PBEsol gives L10 iron palladium (under 7.5 GPa) a net moment of 1.59 μB/atom. Experiment gives Fe0.5Pd0.5 (alloy, Fm-3m) at ambient pressure a saturation moment per atom of 1.586 μB.
PBE gives SrFe2HfO6 [R3] (+3% biaxial strain in the (0001) plane) a net moment of 0.00 μB/atom.
PBE predicts that Ga$_2$Hg$_2$Mn [Fmmm, no. 69] (remark: not the ground state) has a net moment of 0.24 μB/atom.
LDA gives stannite copper iron tin sulfide a net moment of 0.45 μB/atom.
AM05 predicts that BeCo2O3 [Imm2] (-3% biaxial strain in the (001) plane, other dimensions held) has a net moment of 0.00 μB/atom.
revPBE predicts that awaruite (FeNi$_3$) has a net moment of 1.22 μB/atom. In the lab, FeNi3 (Pm-3m) shows a saturation moment per atom of 1.22 μB (single crystal, 300 K, atomically ordered, volume magnetization).
HSE06 gives ordered Na$_{0.5}$Li$_{0.5}$MnTe$_2$ [Pm, no. 6] a net moment of 1.00 μB/atom.
r2SCAN gives NaCo2F7 [C2/c] a net moment of 0.00 μB/atom.
PBEsol gives NiCoFe$_2$ [Pmma, no. 51] (+3% biaxial strain in (010), no Poisson relaxation) a net moment of 1.87 μB/atom.
PBEsol predicts that PtCo [Pm-3m, no. 221] (using the CoFe cell parameters) has a net moment of 0.69 μB/atom. Measurements on unstrained PtCo (CuAu type, P4/mmm) find a saturation moment per atom of 1 μB (0 K, ordered state).
PBEsol gives MnPtO3 [R3c] a net moment of 0.00 μB/atom.
HSE06 gives MnMgF$_4$ [Cmmm, no. 65] (uniaxial [010] strain of +3%, laterally clamped) a net moment of 0.83 μB/atom.
PBE+U gives Pd$_3$Gd$_2$Si$_5$ [Ibam, no. 72] a net moment of 0.00 μB/atom.
PBEsol gives FeNaKF$_4$ [I4mm, no. 107] (uniaxial [001] strain of +2%, laterally clamped) a net moment of 0.00 μB/atom.
PBE gives Na2MnCl4 [Pbam] (-1.5% uniaxial strain along [001]) a net moment of 0.71 μB/atom.
PBE gives nickel(II) carbonate [R-3c, no. 167] (under biaxial strain of +0.5% in the (0001) plane) a net moment of 0.00 μB/atom.